How well do first-principles methods describe RbTeF5 (Pnma)?

Volume: calculated: DFT-r2SCAN 17.75 Å³/atom | experiment: 18.03 Å³/atom (diffraction)